| Crystal | Space group | Method | Bulk modulus K [GPa] | expt. |
|---|---|---|---|---|
| triclinic CoO₁₂Rb₂Te₃ | P1̄, No. 2 | r²SCAN+U | 58 | - |
| hexagonal As₅Co₂Mn₃ | P6₃/mmc, No. 194 | r2SCAN meta-GGA | 107 | - |
| hexagonal Ag₃Ge₂NaO₆ | P6₃/mcm, No. 193 | r2SCAN meta-GGA | 135 | - |
| K2HgSe2 | C2/m | r²SCAN+rVV10 | 15 | - |
| tetragonal GeTi₃ | I4/mmm, No. 139 | r2SCAN meta-GGA | 120 | - |
| monoclinic C₅HfNbTaTi₂ | Cm, No. 8 | r2SCAN meta-GGA | 283 | - |
| tetragonal AsGa₄P₂Sb | I4̄, No. 82 | r²SCAN+rVV10 | 76 | - |
| hexagonal Al₉BaFe₂ | P6/mmm, No. 191 | r2SCAN meta-GGA | 79 | bulk modulus 75 GPa (295 K, synchrotron powder XRD to 7 GPa) |
| rhombohedral Hf₆N₉Sc₈ | R3̄m, No. 166 | r2SCAN meta-GGA | 163 | - |
| triclinic O₇Sn₃Sr | P1̄, No. 2 | r2SCAN meta-GGA | 151 | - |
| tetragonal Ca₉O₉W₂ | I4/mmm, No. 139 | r2SCAN meta-GGA | 130 | - |
| Li3InO3 | R-3c | r²SCAN+rVV10 | 118 | - |